Computed values

| Formula | Symmetry | System | Method | Remark | Result | experimental value |
|---|---|---|---|---|---|---|
| Na2Pd3O4 | No. 71 | +2% [001] uniaxial strain | optPBE-vdW | - | volume 13 Å³ per atom | - |
| rock-salt CaO | Fm-3m | -1.6% uniaxial strain along [110] | rev-vdW-DF2 | - | strain energy per atom 2.189 meV atom⁻¹; longitudinal stress in uniaxial tension (+) or compression (−) -3.151 GPa | - |
| indium(II) telluride | No. 12 | fixed InSe cell | HSE06+D3(BJ) | - | calculated E_gap 0.8 eV | unstrained InTe (I4/mcm): band gap = 0.22 eV (polycrystal, optical absorption) |
| MgTiCuIn | No. 99 | - | PET-OMat-S (machine-learned potential) | - | arithmetic mean of the Voigt and Reuss shear moduli 39.67 GPa; VRH Young's modulus 101.3 GPa; elastic stiffness c11 120.2 GPa; elastic stiffness c12 56.55 GPa; elastic stiffness c13 53.17 GPa; elastic stiffness c33 115.2 GPa | - |
| Mg2CdZn2Se5 | No. 160 | - | PET-OMat-S (machine-learned potential) | without LO-TO splitting | highest phonon wavenumber at q = 0 (without LO–TO splitting) 309 1/cm | - |
| VCr7 | No. 139 | - | DFT-PBEsol | - | elastic stiffness c33 520.1 GPa; elastic stiffness c44 97.53 GPa; VRH Poisson's ratio 0.300; longitudinal wave velocity of the polycrystalline aggregate 7.611 km/s; transverse wave speed cT in a polycrystalline solid 4.071 km/s; Debye temperature ΘD from the average sound velocity 602.7 K | - |
| B5N2P2As | No. 119 | -2% [001] uniaxial strain | DFT-r2SCAN | - | volume 10 Å³ per atom | - |
| SrYZn | No. 129 | - | HISS+SOC | - | density of electronic states g(E) within roughly 0.2 eV on either side of the Fermi level 0.824 states/eV per atom | - |
| Na2SiP2 | No. 72 | - | DFT-HSE06 | - | calculated E_gap 1.6 eV | - |
| Mo2TiSi3 | No. 38 | - | r²SCAN+SOC | - | density of electronic states g(E) within roughly 0.2 eV on either side of the Fermi level 0.137 states/eV per atom | - |
| BaSrPH | No. 186 | - | DFT-PBEsol | - | bulk modulus 34 GPa | - |
| Nb5Hf | C2/m | - | DFT-PBEsol | without LO-TO splitting | highest phonon wavenumber at q = 0 (without LO–TO splitting) 198 1/cm | - |